Calculations on Ag4I3Br (Pm-3m) with vdW-DF2 yield a polycrystalline transverse sound velocity of 1.321 km s⁻¹ and a Debye temperature from elastic constants of 139.8 K.
Calculations on a (111)-oriented surface of α-iron (4.9-Å-thick slab) with PBE (remark: doubtful) yield an average distance from each atom to its closest neighbor of 2.412 Å.
With r²SCAN+SOC, we obtain for a (11-20)-oriented surface of rhombohedral PbSi7 (#160) (9.9-Å-thick slab) (remark: doubtful: it includes the strain energy of another functional's geometry) a surface energy per unit area of 1.26 J/m2.
Calculations on a two-dimensional crystal of Si3H (H → Cl in the outermost H layer) with PBE0@PBE yield a theoretical E_gap of 2.19 eV.
Calculations on a neutral F vacancy in KBe2BO3F2 (R32) (36-atom cell) with PBE yield a theoretical largest spacing between adjacent energy levels near the Fermi level of 4.696 eV and a theoretical highest occupied to lowest unoccupied eigenvalue gap of 0.631 eV. When undoped KBe2BO3F2 (R32) is measured, the optical gap is 8.43 eV (UV absorption edge).
Calculations on a substitutional Hf impurity at the Ta site in rhombohedral Ta2NbN3 (#155) (1 out of 8) with r²SCAN (remark: doubtful) yield a ΔE_sub of -0.26 eV.
With r²SCAN, we obtain for a two-dimensional crystal of 3R-molybdenum disulphide (1 layer thick) a theoretical E_gap of 1.90 eV.
With PBEsol, we obtain for cubic BSb (boron antimonide) (#216) a volume per atom of 17.9 A^3/atom.
Calculations on monoclinic In3Al2GaS3Se3 (#8) with LDA yield a theoretical E_gap of 0.85 eV.
Calculations on a (010)-oriented film of ordered Hf0.5Ti0.5Si (approximately 10 Å thick, indexed in the ordered unit cell, with Ta on the outermost Hf sites) with RPBE yield a theoretical E_gap of 0.00 eV.
Calculations on a substitutional Ni impurity at the Zn site (site 1 of 2) in trigonal Mg3CdZn2O6 (#156) (1 out of 6) with HSE06 (remark: doubtful) yield a theoretical largest spacing between adjacent energy levels near the Fermi level of 1.128 eV.
Calculations on a (110)-oriented surface of tetragonal strontium carbide (8.7-Å-thick slab) with PBEsol (remark: doubtful: it includes the strain energy of another functional's geometry) yield a surface energy per unit area of 0.40 J/m2.